At the PET-OMat-S (machine-learned potential) level, RbKCa$_{2}$As$_{2}$ (P4mm, tetragonal) shows a shear modulus (VRH average) of 9.89 GPa, an E$_{Hill}$ of 25.61 GPa, an elastic constant C$_{11}$ of 41.72 GPa, an elastic constant C$_{12}$ of 4.48 GPa, an elastic constant C$_{13}$ of 14.86 GPa and an elastic constant C$_{33}$ of 34.74 GPa.
At the MACE-MPA-0 (machine-learned potential) level, Ru2TiMoSi4 (Pm) shows a lowest optical phonon frequency at Γ (imaginary shown as negative) of 92.25 1/cm.
At the mBEEF level, LaInCu$_{2}$O$_{4}$ (P$\bar{3}$m1, trigonal) shows a ΔE$_{f}$ of -1.86 eV atom⁻¹.
According to DFT (PBEsol), Hf$_{4}$AsPTe$_{4}$ (C2/m, monoclinic) has an electronic density of states near the Fermi level (within about 0.4 eV) of 0.335 states/eV per atom.
According to DFT (r2SCAN), Pb$_{2}$Zn$_{2}$BiSbF$_{2}$ (P4mm, tetragonal) has an electronic density of states near the Fermi level (within about 0.2 eV) of 0.134 states/eV per atom.
At the DFT (LDA) level, blue gold (AuIn$_{2}$) (biaxial ε$_{∥}$ = +1%, (110) plane) shows an electronic density of states near the Fermi level (within about 0.2 eV) of 0.337 states/eV per atom, a mean Fermi velocity ⟨v$_{F}$⟩ of 11.86 10⁵ m/s, an energy relative to the unstrained structure of 1.058 meV atom⁻¹ and a direction-averaged in-plane stress σ$_{ip}$ (positive for tension) of 0.959 GPa.
According to hybrid DFT (HSE06), LaPd$_{2}$GeSi (I4mm, tetragonal) has a cell volume per atom of 18.8 Å³/atom.
At the PET-MAD-S 1.6 (machine-learned potential) level, Ti$_{4}$RuAlN$_{2}$ (P$\bar{6}$m2, hexagonal) (remark: without LO-TO splitting) shows a highest optical phonon frequency at Γ of 560 1/cm.
According to rMS-RPBEl, CaHfSb (P4/nmm, tetragonal) (remark: doubtful: it includes the strain energy of another functional's geometry) has a ΔE$_{f}$ of -0.66 eV atom⁻¹.
According to SG4, TiNb$_{3}$ (P4/mmm, tetragonal) has an elastic constant C$_{13}$ of 132.2 GPa, an elastic constant C$_{33}$ of 231.1 GPa, an elastic constant C$_{44}$ of 28.44 GPa, a Poisson's ratio (Voigt–Reuss–Hill average) of 0.399, a longitudinal acoustic velocity (polycrystalline average) of 5.188 km/s and a polycrystalline transverse sound velocity of 2.128 km/s.
According to DD-r²SCANH, ScLuO$_{3}$ (P$\bar{6}$m2, hexagonal) has a calculated VBM–CBM gap of 4.60 eV.
At the M08-SO level, ScTaO$_{4}$ (C2/c, monoclinic) (biaxial ε$_{∥}$ = -3.6%, (001) plane) shows a calculated VBM–CBM gap of 8.57 eV.
According to hybrid DFT (HSE06), AuAg (I4$_{1}$/amd, tetragonal) has an electronic density of states near the Fermi level (within about 0.2 eV) of 0.238 states/eV per atom and a mean Fermi velocity ⟨v$_{F}$⟩ of 13.86 10⁵ m/s.
At the SevenNet-l3i5 (machine-learned potential) level, Li2Mg2InGaO6 (C2) shows a ΔE$_{f}$ of -2.11 eV atom⁻¹.
According to PET-OMat-S (machine-learned potential), Sc$_{3}$N$_{2}$ (R$\bar{3}$m, rhombohedral) has a cell volume per atom of 14.4 Å³/atom.
At the DFT (PBEsol) level, BaLaS2F (P4/nmm) (+0.5% biaxial strain in the (100) plane) shows a cell volume per atom of 25.3 Å³/atom.
According to r²SCAN+D3(BJ), AgAsCO (P21/m) has a m$_{h}$* (harmonic average over directions) of 0.479 m₀.
According to PET-MAD-S 1.6+D3(BJ) (machine-learned potential), GaAl$_{2}$P$_{2}$Sb (I$\bar{4}$m2, tetragonal) has a bulk modulus K of 70 GPa.
At the DFT (PBEsol) level, Sr$_{2}$Ga$_{2}$Al$_{2}$TeS$_{7}$ (Cm, monoclinic) shows a bulk modulus K of 36 GPa.
At the HSEsol level, Ti$_{3}$S$_{5}$O (P31m, trigonal) shows a calculated VBM–CBM gap of 1.17 eV.
At the DFT (PBEsol) level, HgMg$_{3}$STe$_{3}$ (P3m1, trigonal) shows a bulk modulus K of 40 GPa.
At the PET-OMat-S (machine-learned potential) level, CsZnAs (P6$_{3}$/mmc, hexagonal) shows a bulk modulus K of 26 GPa.
As measured, Al0.4Ga0.6N (alloy, wurtzite, P63mc) has a band gap of 4.22 eV (film, 295 K, optical transmission). At the DFT (r2SCAN) level, Ga$_{3}$Al$_{2}$N$_{5}$ (R3m, rhombohedral) shows a calculated minimum direct band gap of 2.925 eV.
According to HISS, TiNb$_{2}$Pt (Ama2, orthorhombic) has a calculated VBM–CBM gap of 0.00 eV.